Task: estimate the EAM (force field) result for D022 tantalum trialuminide (I4/mmm) (+1% biaxial strain in the (001) plane).
Answer: mean atomic volume 16.9 Å^3/atom
When unstrained TaAl3 (I4/mmm) is measured, the volume is 15.75 Å³/atom (293 K, diffraction).